Simulation summary

DFT-r2SCAN run on Pd7Ag5 (Pmm2) finished: cell volume per atom = 15.8 Å3/atom
r2SCAN+rVV10 run on ZrF4·3H2O (No. 14) finished: cell volume per atom = 9.1 Å3/atom; vs experiment: ZrH6O3F4 (P-1): volume = 9.37 Å³/atom (diffraction)
r2SCAN+rVV10 run on C24H44N2O4 (No. 2) finished: cell volume per atom = 8.0 Å3/atom
DFT-r2SCAN run on La2TaIr3 (No. 166) finished: cell volume per atom = 20.1 Å3/atom
DFT-r2SCAN run on HfPd4Pt4 (No. 139) finished: cell volume per atom = 15.5 Å3/atom
r2SCAN+rVV10 run on NdTbH2I4 (No. 187) finished: cell volume per atom = 27.5 Å3/atom
r2SCAN+rVV10 run on RbZnInBr4 (No. 11) finished: cell volume per atom = 32.7 Å3/atom
r2SCAN+U run on Li2UCl6 (P-31m) finished: cell volume per atom = 23.7 Å3/atom
DFT-r2SCAN run on Y2HfNbN4 (P2/m) finished: cell volume per atom = 12.6 Å3/atom
r2SCAN+rVV10 run on K3AlSb2 (No. 72) finished: cell volume per atom = 36.9 Å3/atom
r2SCAN+rVV10 run on CsCeGeTe3 (No. 63) finished: cell volume per atom = 39.6 Å3/atom
DFT-r2SCAN run on Sc2SnSe (No. 59) finished: cell volume per atom = 22.9 Å3/atom
r2SCAN+rVV10 run on Hg2InCl (Cmcm) finished: cell volume per atom = 26.7 Å3/atom
r2SCAN+rVV10 run on K2Au2SnS4 (No. 2) finished: cell volume per atom = 26.4 Å3/atom; vs experiment: volume = 26.85 Å³/atom (diffraction)
DFT-r2SCAN run on Cu3Au8Al2 (C2/m) finished: cell volume per atom = 16.7 Å3/atom
DFT-r2SCAN run on LiAc3Ti2O9 (P-3m1) finished: cell volume per atom = 12.5 Å3/atom
r2SCAN+rVV10 run on TlCu2AsBr6 (No. 148) finished: cell volume per atom = 29.8 Å3/atom
DFT-r2SCAN run on RuPt5 (No. 12) finished: cell volume per atom = 15.1 Å3/atom
r2SCAN+rVV10 run on vacancy-ordered double perovskite Rb2SnBr6 (Fm-3m) finished: cell volume per atom = 33.0 Å3/atom
DFT-r2SCAN run on Sc3Pt4In (No. 166) finished: cell volume per atom = 17.7 Å3/atom
DFT-r2SCAN run on K2AgCuF6 (No. 225) finished: cell volume per atom = 14.7 Å3/atom
DFT-r2SCAN run on Ba3Pt3Zn2 (No. 63) finished: cell volume per atom = 27.2 Å3/atom
r2SCAN+rVV10 run on Mn3IrTe8 (R-3m) finished: cell volume per atom = 26.7 Å3/atom
DFT-r2SCAN run on CaNiPt2 (No. 166) finished: cell volume per atom = 17.0 Å3/atom